trigonal VMnAsSb [P3m1, No. 156]; PBEsol; V/N 17 A^3/atom
cubic HgNiF3 [Pm-3m, No. 221]; MACE-MPA-0 (machine-learned potential); V/N 13 A^3/atom
AuAg12In3 [Pmmm], +1.6% uniaxial strain along [010], other dimensions held; PET-OMAD-S (machine-learned potential); strain energy E_s 1.890 meV atom⁻¹; axial stress under uniaxial loading (tensile positive) 2.167 GPa
tetragonal AgCr3N [P-4m2, No. 115]; LDA (remark: doubtful: it includes the strain energy of another functional's geometry); heat of formation -0.2 eV atom⁻¹
gray As [R-3m, No. 166]; PBE; V/N 23 A^3/atom [measured: volume = 21.30 Å³/atom (4 K, diffraction)]
rhombohedral Nb2LiKO6 [R32, No. 155], at 12 GPa; HSE06@PBE; computed smallest direct gap 4.054 eV
Cu; vdW-DF; V/N 13 A^3/atom [measured: volume = 11.81 Å³/atom (diffraction)]
orthorhombic GeSc2Te4 [Fmmm, No. 69]; PW91 (remark: doubtful: it includes the strain energy of another functional's geometry); total-energy difference E − E(ordered I-4m2) 35.29 meV atom⁻¹
10H-SiC [P3m1, No. 156], uniaxial [0001] strain of -2.4%; PBEsol; V/N 10 A^3/atom [measured: unstrained SiC (P3m1): volume = 10.34 Å³/atom (diffraction)]
hexagonal RuLiN [P63mc, No. 186]; SevenNet-0 (machine-learned potential); C44 4.66 GPa; polycrystalline Poisson's ratio ν (Hill average) 0.376; longitudinal sound speed in the polycrystalline material 3.435 km/s; polycrystalline transverse sound velocity 1.532 km/s; Debye temperature from elastic wave velocities 220.2 K
cubic Pb3Ca [Pm-3m, No. 221]; PBEsol; V/N 29 A^3/atom [measured: volume = 29.25 Å³/atom (diffraction)]
orthorhombic CoIrRuTa [Pmmm, No. 47], -1.5% (100) biaxial strain; r²SCAN; density of states within about 0.2 eV of the Fermi energy 0.719 states/eV per atom; average Fermi velocity 4.405 10⁵ m/s; strain energy E_s 8.155 meV atom⁻¹; avg. in-plane stress (+ = tension) -6.478 GPa
tetragonal ZrS2 [I41/amd, No. 141]; HSE06@PBE; computed smallest direct gap 1.482 eV
T2-Ta5B2Si; LAK; density of states within about 0.4 eV of the Fermi energy 0.295 states/eV per atom
tetragonal Ni6ZrCaB [P4mm, No. 99], constrained to the CaZrPt6B lattice; PBEsol; mean NN distance 2.410 Å; mean radius of the first coordination shell around the nickel site 2.769 Å
Ti4Si3Ge [P2/m], +0.75% uniaxial strain along [100]; LDA; density of states within about 0.2 eV of the Fermi energy 0.544 states/eV per atom
beta-InSe [P63/mmc]; r²SCAN+D3(BJ)-ATM; V/N 30 A^3/atom
tetragonal SnPb3S2Te2 [P4/mmm, No. 123]; PBEsol; V/N 29 A^3/atom
trigonal TiO2 [P3121, No. 152], uniaxial [0001] strain of -0.75%; MACE-MPA-0 (machine-learned potential); V/N 20 A^3/atom [measured: unstrained TiO2 (P42/mnm): volume = 10.41 Å³/atom (diffraction)]
triclinic Sn2Si7C [P1, No. 1]; PBEsol (remark: doubtful: it relaxed to a cell whose proportions differ from the given one's by over 8%); bulk elastic modulus 84 GPa
orthorhombic PbGe7 [Pmm2, No. 25]; PBEsol; bulk elastic modulus 58 GPa
SnCl4 [P2/c]; PBE+D3(BJ); computed smallest direct gap 2.329 eV
1T-HfSe2; optB88-vdW; computed E_gap 0.6 eV [measured: band gap = 1.22 eV (CdI2-type layered hexagonal, single crystal, 300 K, optical absorption)]
cubic TiSnPb2O6 [Fm-3m, No. 225], -0.75% (001) biaxial strain; PBEsol; crystal density 8.888 g/cm³; mean NN distance 2.124 Å; minimum distance from Pb to its nearest neighbors 2.805 Å; largest Pb–ligand distance in the first coordination shell 2.824 Å; out-of-plane strain normal to (001) 0.603 %